Computed values

We ran r2SCAN meta-GGA on ScRu3C (Pm-3m) and found that its net spin moment is 0.0 μB/atom.
We ran GGA-PBE on LiAuSb (F-43m) and found that its mass per unit volume is 8.29 g/cc, its energy above the convex hull of competing phases is -80 meV/atom, its E_coh per atom is 2.92 eV/atom and its density of states at the Fermi energy is 0.40 per eV per atom.
When CaPdPb (Pnma) is calculated with GGA-PBE, the atomic volume is 24 Å3/atom. In experiments on CaPdPb (P-62m), the volume is 23.00 Å³/atom (diffraction).
When GaRuO4 (I41md) is calculated with a study of an altermagnet's splitting in HSE06 (with r²SCAN's k-mesh correction) (remark: from a coarse k-mesh), the mean altermagnetic spin-splitting energy calculated with the HSE06 hybrid functional is 0.114 eV.
When Cs2Pt (P63/mmc) is calculated with HSE06 hybrid DFT, the net spin moment is 0.0 μB/atom.
We ran r2SCAN meta-GGA on Rb8LaFe (P-3m1) and found that its atomic volume is 73 Å3/atom.
When V2O5 (I41) is calculated with r²SCAN+U, the calculated VBM–CBM gap is 2.9 eV. As measured, V2O5 (orthorhombic layered (Pmmn)) has an optical gap of 2.3 eV (single crystal, 300 K, transmission EELS).
When NaAl3Sb2Se2 (P-4m2) is calculated with HSE06 hybrid DFT, the calculated VBM–CBM gap is 1.5 eV.
When Ti4Ni9Pd3 (Amm2) is calculated with r2SCAN meta-GGA, the mass per unit volume is 8.78 g/cc, the energy above the convex hull of competing phases is 33 meV/atom, the E_coh per atom is 5.04 eV/atom and the density of states at the Fermi energy is 0.19 per eV per atom.
We ran r2SCAN meta-GGA on SrHgF3 (P-3m1) and found that its net spin moment is 0.0 μB/atom.
We ran r2SCAN meta-GGA on U5Ge3C (P63/mcm) and found that its atomic volume is 22 Å3/atom.
When PbS2O7 (P-1) is calculated with HSE06 hybrid DFT, the calculated direct gap Eg^dir is 6.17 eV.
When Tl2PbOF2 (P4/nmm) is calculated with r²SCAN+rVV10, the calculated direct gap Eg^dir is 2.76 eV.
When EuB2O3F2 (P31m) is calculated with r2SCAN meta-GGA, the enthalpy of formation is -3.1 eV/atom.
We ran r2SCAN meta-GGA on Tl4V2O7 (P-3m1) and found that its mass per unit volume is 7.21 g/cc, its energy above the convex hull of competing phases is -17 meV/atom and its E_coh per atom is 4.74 eV/atom. Experiment gives Tl4V2O7 (phase not stated) a density of 8.21 g/cm³ (292 K).
We ran GGA-PBE on Ag2HgO2 (P43212) and found that its net spin moment is 0.0 μB/atom.